Computed values

Formula; Symmetry; Case; Method; Calculated E_gap [eV]; observed
cubic zirconia; -; -; rev-vdW-DF2; 3.32; band gap 5.8 eV (cubic fluorite, indirect)
rhombohedral GaAlO3; #167; with the lattice vectors of InAlO3; PBE+D3; 1.86; GaAlO3 (alloy, R-3c): band gap 6.45 eV (film, XPS energy-loss onset)
monoclinic Pb6HgZnSe8; #10; -; PBE0@PBE; 1.89; -
rhombohedral GeBiSbTe4; #166; +1% uniaxial deformation along [1-100]; HSE03; 0.60; unstrained GeBiSbTe4 (trigonal, R-3m): band gap 0.2 eV
monoclinic HfSi2O6; #5; -; PBEsol; 5.07; -
rocksalt cesium fluoride; #225; -; PW91; 5.39; band gap 10.0 eV
Ge2BiSbS5; R3m; -0.8% uniaxial strain along [0001]; rev-vdW-DF2; 0.00; -
trigonal NbSnS2Se2; #156; biaxial ε∥ = +1.6%, (0001) plane; LDA; 0.00; -